## NaAg3S2 (Fd-3m)
LDA results
energy of formation: -0.38 eV per atom

## LiPF6 (R-3)
PBEsol results
volume: 11.0 Å³ per atom

## RuNi (P4/mmm), same cell size and shape as RuIr
LDA results
density of states within about 0.2 eV of the Fermi level: 1.643 states/eV per atom
mean Fermi velocity: 3.224 10⁵ m/s
largest spin moment on one atom: 0.000 μB

## YScGa$_{2}$N$_{4}$ (R-3m), same cell size and shape as YScIn$_{2}$N$_{4}$
PBEsol results
calculated smallest direct gap: 1.024 eV

## InGaN$_{2}$ (P3m1), biaxial ε$_{∥}$ = -1%, (0001) plane
SevenNet-l3i5 (machine-learned potential) results
volume: 13.7 Å³ per atom

## CaCu$_{2}$Si$_{2}$ (I4/mmm), under 4 GPa pressure
PBEsol results
volume: 15.3 Å³ per atom
measured: CaCu2Si2 (I4/mmm) at ambient pressure: volume 16.32 Å³/atom (diffraction)

## Ga$_{4}$Al$_{3}$NAs$_{6}$ (R3m), under 1.5 GPa pressure
PBEsol results
calculated band gap: 0.00 eV

## Co$_{2}$AgCu (P-6m2)
LDA results
net moment: 0.75 μB per atom

## NiAu (C2/m), biaxial ε$_{∥}$ = -3%, (100) plane
PBEsol results
remark: doubtful
energy relative to the unstrained cell: 25.68 meV/atom

## TaMn$_{3}$Zn$_{4}$ (Cmmm), biaxial ε$_{∥}$ = +0.75%, (100) plane
PBEsol results
volume: 13.5 Å³ per atom

## In$_{2}$Ga$_{2}$AsSb$_{3}$ (Pmm2)
PET-OMat-S (machine-learned potential) results
volume: 31.5 Å³ per atom

## TaMoS$_{2}$Se$_{2}$ (P-6m2), biaxially strained by +3% in the (0001) plane, cell otherwise fixed
LDA results
remark: doubtful: the average over energy may be far from the value at the Fermi level itself, and can even change the other way
density of states within about 0.2 eV of the Fermi level: 0.440 states/eV per atom